DFT results

* hexagonal-diamond Ge in P63/mmc, (10-10) surface, 6.9 Å film, hydrogen-capped: DFT-PBE theoretical bandgap energy 0.93 eV
* monoclinic hafnium dioxide in P21/c, No. 14, (001)-oriented surface, slab thickness = 7.9 Å: DFT-PBE surface formation energy 1.28 J m-2
* rock-salt PbSe in Fm-3m: r2SCAN+rVV10 maximum zone-centre vibrational frequency of the computational cell 88.58 cm⁻¹
* ordered In0.5Al0.5Sb in R3m, No. 160, neutral Sb vacancy defect (next to 1 Al and 3 In), supercell of 28 atoms: DFT-PBEsol mean outward NN displacement Δr around the defect -0.358 angstrom, maximum change in position of a host atom 0.667 angstrom
* Si2GeN4 in P21/m, No. 11, (010)-oriented surface, slab thickness = 5.9 Å: PET-OMAD-S (machine-learned potential) surface formation energy 2.48 J m-2
* half-Heusler TiPtGe in F-43m, (110) surface, 10.6 Å film: DFT-PBE surface formation energy 1.89 J m-2
* HfTa2C3 in Immm, No. 71, (001)-oriented surface, slab thickness = 9.6 Å: DFT-PBE work function Φ 4.29 eV
* HfMoN2 in P-6m2, No. 187, (11-20)-oriented surface, slab thickness = 4.5 Å: DFT-PBEsol surface formation energy 1.84 J m-2
* HfNbSe4 in P2/m, sheet, 3 layers: PBE+D3(BJ) average distance from each atom to its closest neighbor 2.618 angstrom, separation of the outermost nuclei along the surface normal 15.46 angstrom, average layer spacing d_avg 6.078 angstrom
* Na2NiF6 in Fm-3m, No. 225: DFT-r2SCAN formation energy -2.35 eV per atom
* MgSnBi2 in R3m, No. 160: DFT-PBE D(E) averaged from about 0.4 eV below to about 0.4 eV above EF 0.260 states/eV per atom
* SrCaPBr in P4/mmm, No. 123: PET-OMAD-S+D3(BJ) (machine-learned potential) C44 20.33 GPa, isotropic Poisson ratio (VRH) 0.258, longitudinal wave velocity of the polycrystalline aggregate 4.903 km/s, transverse elastic wave velocity in the polycrystal 2.802 km/s, Debye temperature from elastic wave velocities 312.8 K
* nickel monoxide (NiO) in P42/mmc, No. 131: DFT-PBEsol cell volume per atom 9.6 Å³/atom [measured: NiO (Fm-3m): volume 9.12 Å³/atom (diffraction)]
* cubic Laves phase ScCo2: DFT-PBE lattice constant a 6.890 angstrom [measured: a = 6.928 Å (MgCu2 type)]
* ordered Na0.5Li0.5AlSe2 in C2221, No. 20, (010)-oriented surface, slab thickness = 9.6 Å: r2SCAN+rVV10 IP 4.79 eV
* LaIrP in I41md, No. 109, (110)-oriented surface, slab thickness = 8.7 Å: PET-OMat-S (machine-learned potential) surface formation energy 1.01 J m-2
* Si4C3Ge in P-43m, No. 215, P-for-Si substitution, 1 of 32 replaced: DFT-PBE D(E) averaged from about 0.4 eV below to about 0.4 eV above EF 0.080 states/eV per atom
* Co2PBr in P-6m2, No. 187, (11-20)-oriented surface, slab thickness = 8.0 Å: DFT (LDA) D(E) averaged from about 0.2 eV below to about 0.2 eV above EF 0.727 states/eV per atom
* AlCu in R-3m, No. 166: vdW-DF D(E) averaged from about 0.2 eV below to about 0.2 eV above EF 0.331 states/eV per atom
* ordered GaSb0.2P0.6As0.2 in P1, No. 1: DFT-PBE hole effective mass mh* harmonically averaged over directions 0.135 mₑ, energy relative to the composition-weighted average of Ga5P4As and Ga5Sb4As in their I-4 forms 22.38 meV atom⁻¹
* yttrium tantalate (YTaO4) in P21, No. 4, (100)-oriented surface, slab thickness = 15.3 Å: DFT-r2SCAN theoretical bandgap energy 3.41 eV [measured: bulk YTaO4 (phase not stated): optical gap 5.0 eV (luminescence excitation spectrum)]
* Mg3Au, (0001) film, about 8 Å thick, with scandium in place of the outermost magnesium: DFT-PBE work function Φ 2.48 eV
* Pt6NiPdSi8 in Pm, No. 6: MACE-MPA-0 (machine-learned potential) formation energy -0.65 eV per atom
* Y2BNBr2, O-for-N substitution in a sheet, 1 of 4 replaced: vdW-DF-cx (remark: doubtful: it includes the strain energy of another functional's geometry) ΔE_sub -1.96 eV
* FeCu in P4/mmm, No. 123, (110)-oriented surface, slab thickness = 7.0 Å: DFT-PBEsol surface formation energy 2.16 J m-2
* PbFCl-type BaFI: DFT-PBE theoretical maximum gap around the Fermi energy 4.060 eV, theoretical E_LUMO − E_HOMO 4.060 eV
* HgSbS3, sheet: DFT-PBE conduction-band effective mass 0.39 mₑ
* MoNi, (001) film, about 11 Å thick ({001} on the underlying tetragonal axes): DFT-PBE D(E) averaged from about 0.2 eV below to about 0.2 eV above EF 1.576 states/eV per atom
* low-temperature covellite (cupric sulfide), (001)-oriented surface, slab thickness = 21.9 Å: DFT-PBE average distance from each atom to its closest neighbor 2.210 angstrom, film thickness (nucleus to nucleus) 19.09 angstrom, shortest interatomic distance 2.113 angstrom
* Pt3CuAl4 in R3, No. 146: DFT-PBEsol (remark: doubtful: the average over energy may be far from the value at the Fermi level itself, and can even change the other way) D(E) averaged from about 0.4 eV below to about 0.4 eV above EF 0.218 states/eV per atom
* LaPt2GeSi in P4/nmm, (100) surface, 4.4 Å film: DFT-PBE surface formation energy 1.15 J m-2
* ordered Sc0.25Al0.75N in P3m1, No. 156, (11-20)-oriented surface, slab thickness = 8.0 Å: vdW-DF-cx theoretical lowest direct bandgap 2.543 eV